Calculated properties

Experimentally, unstrained Ni2YSi2 (I4/mmm) has a = 3.963, c = 9.544 Å (powder X-ray diffraction). Within PBEsol, tetragonal Ni2YSi2 (I4/mmm) (-0.8% [100] uniaxial strain) is found to have a c of 9.491 Å, a ρ_calc of 5.997 g/cm3, a mean NN distance of 2.423 Å, a shortest center-to-vertex distance in the Y coordination polyhedron of 3.018 Å, a distance from yttrium to the furthest atom in its first coordination sphere of 3.086 Å and a mean lateral strain ε_lat of 0.216 %. hexagonal W2NbTaSe8 (P-6m2) (-0.5% [11-20] uniaxial strain) was studied in r2SCAN+D3(BJ), where its c equals 25.92 Å, its ρ_calc equals 8.297 g/cm3, its mean NN distance equals 2.559 Å, its shortest center-to-vertex distance in the Se coordination polyhedron equals 2.542 Å, its distance from selenium to the furthest atom in its first coordination sphere equals 2.580 Å and its mean lateral strain ε_lat equals 0.097 %. In the lab, unstrained WSi2 (MoSi2 type, I4/mmm) shows a = 3.212, c = 7.835 Å. In the lab, unstrained WSi2 (tetragonal MoSi2 type, I4/mmm) shows a density of 9.88 g/cm³. tetragonal WSi2 (I4/mmm) (-1.5% biaxial strain in the (100) plane) was studied in PBEsol, where its c equals 7.697 Å, its ρ_calc equals 10.17 g/cm3, its mean NN distance equals 2.559 Å, its shortest center-to-vertex distance in the W coordination polyhedron equals 2.572 Å, its distance from tungsten to the furthest atom in its first coordination sphere equals 2.592 Å and its perpendicular strain ε⊥ along the (100) normal equals 0.797 %. In experiments on unstrained InN (P63mc), a = 3.533, c = 5.693 Å (300 K). In experiments on unstrained InN (hexagonal, P63mc), the density is 6.89 g/cm³. Within PBE, InN (-0.75% (10-10) biaxial strain) is found to have a c of 5.734 Å, a ρ_calc of 6.756 g/cm3, a mean NN distance of 2.173 Å, a shortest center-to-vertex distance in the N coordination polyhedron of 2.173 Å, a distance from nitrogen to the furthest atom in its first coordination sphere of 2.180 Å and a perpendicular strain ε⊥ along the (10-10) normal of 0.654 %. rhombohedral Al2CuCo2 (R-3m) (-1.2% (0001) biaxial strain) was studied in PBE (remark: doubtful), where its c equals 30.89 Å, its shortest center-to-vertex distance in the Co coordination polyhedron equals 2.460 Å and its perpendicular strain ε⊥ along the (0001) normal equals 0.799 %. Within PBE, tetragonal NbZrBa2O6 (P4/mmm) (-2% [100] uniaxial strain) is found to have a c of 8.401 Å, a ρ_calc of 6.397 g/cm3, a mean NN distance of 2.231 Å, a shortest center-to-vertex distance in the O coordination polyhedron of 2.045 Å, a distance from oxygen to the furthest atom in its first coordination sphere of 2.149 Å and a mean lateral strain ε_lat of 0.470 %. Within PBE, trigonal ordered Cd0.25Zn0.75S (P3m1) (+0.75% (10-10) biaxial strain) is found to have a c of 13.06 Å, a ρ_calc of 4.170 g/cm3, a mean NN distance of 2.387 Å, a shortest center-to-vertex distance in the Zn coordination polyhedron of 2.360 Å, a distance from zinc to the furthest atom in its first coordination sphere of 2.397 Å and a perpendicular strain ε⊥ along the (10-10) normal of -0.637 %. Measurements on unstrained Hf2Au (I4/mmm) find a = 3.231, c = 11.606 Å (X-ray powder diffraction). Hf2Au (I4/mmm) (-2.25% uniaxial strain along [100]) was studied in PBEsol, where its c equals 11.72 Å, its ρ_calc equals 15.52 g/cm3, its mean NN distance equals 2.945 Å, its shortest center-to-vertex distance in the Au coordination polyhedron equals 2.945 Å, its distance from gold to the furthest atom in its first coordination sphere equals 3.220 Å and its mean lateral strain ε_lat equals 0.766 %. Within PBE, hexagonal ordered W0.5Mo0.5Sb (P-6m2) (+0.8% (10-10) biaxial strain) is found to have a c of 7.313 Å, a ρ_calc of 10.77 g/cm3, a mean NN distance of 2.749 Å, a shortest center-to-vertex distance in the Sb coordination polyhedron of 2.748 Å, a distance from antimony to the furthest atom in its first coordination sphere of 2.759 Å and a perpendicular strain ε⊥ along the (10-10) normal of -0.892 %. orthorhombic NbPb2ScO6 (Pmm2) (-0.8% [010] uniaxial strain) was studied in r²SCAN (remark: doubtful), where its c equals 4.313 Å and its shortest center-to-vertex distance in the Nb coordination polyhedron equals 1.813 Å. As measured, AlH3 (R-3c) has a = 4.449, c = 11.804 Å (α) and a density of 1.477 g/cm³ (α). AlH3 (R-3c) was studied in PBE, where its c equals 11.85 Å, its ρ_calc equals 1.445 g/cm3, its mean NN distance equals 1.725 Å, its shortest center-to-vertex distance in the Al coordination polyhedron equals 1.725 Å and its distance from aluminum to the furthest atom in its first coordination sphere equals 1.725 Å. tetragonal CdSrSi3 (I4mm) was studied in PBE (remark: doubtful), where its c equals 10.04 Å. Within PBEsol, rhombohedral Ni4Pd (R-3m) (without spin polarization) (remark: doubtful) is found to have a c of 30.28 Å. Within PBE, trigonal Al2GaSb2As (P3m1) (+3% (10-10) biaxial strain) is found to have a c of 10.80 Å, a ρ_calc of 4.214 g/cm3, a mean NN distance of 2.610 Å, a shortest center-to-vertex distance in the Sb coordination polyhedron of 2.669 Å, a distance from antimony to the furthest atom in its first coordination sphere of 2.759 Å and a perpendicular strain ε⊥ along the (10-10) normal of -1.724 %. tetragonal CoMnSr2O6 (P4/mmm) (-0.8% (100) biaxial strain) was studied in LDA, where its c equals 7.492 Å, its ρ_calc equals 6.188 g/cm3, its mean NN distance equals 2.004 Å, its shortest center-to-vertex distance in the Mn coordination polyhedron equals 1.843 Å, its distance from manganese to the furthest atom in its first coordination sphere equals 1.872 Å and its perpendicular strain ε⊥ along the (100) normal equals 0.763 %. trigonal Ga4N3P (P3m1) (-1.5% (10-10) biaxial strain) was studied in PBE, where its c equals 11.04 Å, its ρ_calc equals 5.407 g/cm3, its mean NN distance equals 2.000 Å, its shortest center-to-vertex distance in the P coordination polyhedron equals 2.221 Å, its distance from phosphorus to the furthest atom in its first coordination sphere equals 2.351 Å and its perpendicular strain ε⊥ along the (10-10) normal equals 0.989 %. rhombohedral AuSbTe2 (R3m) (-3% (11-20) biaxial strain) was studied in PBE, where its c equals 20.57 Å, its ρ_calc equals 8.794 g/cm3, its mean NN distance equals 2.863 Å, its shortest center-to-vertex distance in the Te coordination polyhedron equals 2.795 Å, its distance from tellurium to the furthest atom in its first coordination sphere equals 3.320 Å and its perpendicular strain ε⊥ along the (11-20) normal equals 3.448 %. tetragonal Na6O2BrI (P4/mmm) (-0.5% (100) biaxial strain) was studied in PBE, where its c equals 9.303 Å, its ρ_calc equals 3.083 g/cm3, its mean NN distance equals 2.512 Å, its shortest center-to-vertex distance in the I coordination polyhedron equals 3.302 Å, its distance from iodine to the furthest atom in its first coordination sphere equals 3.349 Å and its perpendicular strain ε⊥ along the (100) normal equals 0.299 %. hexagonal ordered Ta0.25Nb0.75N (P-6m2) (+1.5% (10-10) biaxial strain) was studied in PBEsol, where its c equals 11.21 Å, its ρ_calc equals 10.05 g/cm3, its mean NN distance equals 2.196 Å, its shortest center-to-vertex distance in the N coordination polyhedron equals 2.195 Å, its distance from nitrogen to the furthest atom in its first coordination sphere equals 2.225 Å and its perpendicular strain ε⊥ along the (10-10) normal equals -0.950 %. Within PBEsol, tetragonal Cd2Hg2O3S (P4/mmm) (remark: doubtful) is found to have a c of 9.779 Å. hexagonal HgAl (P-6m2) was studied in PBEsol (remark: doubtful), where its c equals 4.493 Å. Within rev-vdW-DF2, tetragonal AsF5 (I4/m) is found to have a c of 3.875 Å, a ρ_calc of 3.507 g/cm3 and a distance from fluorine to the furthest atom in its first coordination sphere of 1.938 Å. Within rVV10, trigonal ordered In0.25Ga0.75Te (P3m1) (+1.5% [1-100] uniaxial strain) (remark: doubtful) is found to have a c of 16.83 Å. Experiment gives unstrained Cu2NiSnSe4 (I-4) a = 5.665, c = 11.34 Å (powder X-ray diffraction). Within PBEsol, Cu2NiSnSe4 (I-4) (+1% biaxial strain in the (110) plane) is found to have a c of 11.30 Å, a ρ_calc of 5.954 g/cm3, a mean NN distance of 2.357 Å, a shortest center-to-vertex distance in the Sn coordination polyhedron of 2.613 Å, a distance from tin to the furthest atom in its first coordination sphere of 2.629 Å and a perpendicular strain ε⊥ along the (110) normal of -1.225 %.